DFT results

Crystal, Symmetry, Case, Theory, Remark, Result, measured
WC-type MoP, -, -2.4% biaxial strain parallel to (0001), SevenNet-l3i5 (machine-learned potential), without LO-TO splitting, highest-frequency Γ mode without LO–TO splitting 369 cm-1, "unstrained MoP (P-6m2): highest zone-centre phonon = 409 cm⁻¹ (single crystal, Raman at room temperature)"
FeBr2, -, two-dimensional crystal, optB88-vdW, -, WF 5.60 eV, -
rhombohedral ordered Mg0.5Zn0.5Se, "R3m, rhombohedral", -, SevenNet-l3i5 (machine-learned potential), -, C44 14.10 GPa, -
PbSn, F222, -0.5% biaxial strain in the (100) plane, PET-MAD-S 1.6 (machine-learned potential), -, atomic volume 30.0 Å³ per atom, -
Ge3Si5, P3m1, -1.5% biaxial strain in the (0001) plane, LDA, -, strain-induced change in total energy 6.397 meV per atom; average in-plane stress (tensile positive) -3.390 GPa, -
orthorhombic In4Co2Gd5, "Pbam, orthorhombic", -, PBE+U, -, atomic volume 24.2 Å³ per atom, -
tetragonal NiCo2FeSi8, "P4/mmm, tetragonal", P = 4 GPa, PBEsol, -, cell length a 5.293 angstrom; lattice parameter c 5.293 angstrom; volumetric mass density 5.118 g/cm3; mean nearest-neighbor separation 2.284 angstrom; Fe-site bond length averaged over the 8 nearest neighbours 2.280 angstrom, -
monoclinic VTi3O8, "C2/m, monoclinic", -, PBE, -, largest on-site spin moment 0.871 Bohr magnetons, -
marcasite FeS2, "Pnnm, orthorhombic", -1% biaxial strain parallel to (001), r²SCAN, -, "calculated direct gap Eg,dir 1.748 eV", -
rhombohedral AgCoW4, "R-3m, rhombohedral", -, EAM (force field), doubtful: it relaxed to a cell whose proportions differ from the given one's by over 8%, bulk elastic modulus 223 GPa, -
rhombohedral RuTiO3, "R3c, rhombohedral", -, PBE, -, orientationally averaged effective hole mass (harmonic average) 0.960 m₀, -
rhombohedral Al5Sb4Bi, "R3m, rhombohedral", -, PBEsol, -, volumetric mass density 4.624 g/cm3; mean nearest-neighbor separation 2.677 angstrom; cell length a 4.387 angstrom; lattice parameter c 53.71 angstrom; Al-site bond length averaged over the 4 nearest neighbours 2.686 angstrom, -
Ga3V3N8, P-6, +1% biaxial strain in the (0001) plane, PET-OMAD-S (machine-learned potential), -, atomic volume 13.0 Å³ per atom, -
tetragonal TaInSr2O6, "P4/mmm, tetragonal", -, HSE06@PBE, -, "calculated direct gap Eg,dir 4.229 eV", "TaInSr2O6 (P21/c): band gap = 3.84 eV (powder, diffuse reflectance)"
hexagonal La2O3, -, under uniaxial strain of -2% in the [0001] direction, PBE, -, cell length a 3.958 angstrom; lattice parameter c 6.059 angstrom; volumetric mass density 6.583 g/cm3; mean nearest-neighbor separation 2.445 angstrom; d_min(O–first shell) 2.375 angstrom; first-shell O bond distance (max.) 2.728 angstrom, "unstrained La2O3 (hexagonal, P-3m1): a = 3.945, c = 6.151 Å, density = 6.51 g/cm³ (X-ray)"
orthorhombic TiSi, "Cmmm, orthorhombic", -0.8% biaxial strain parallel to (010), PBE, -, density of states N(E) averaged over approximately EF ± 0.2 eV 0.578 states/eV per atom; strain-induced change in total energy 1.215 meV per atom; average in-plane stress (tensile positive) -1.593 GPa, -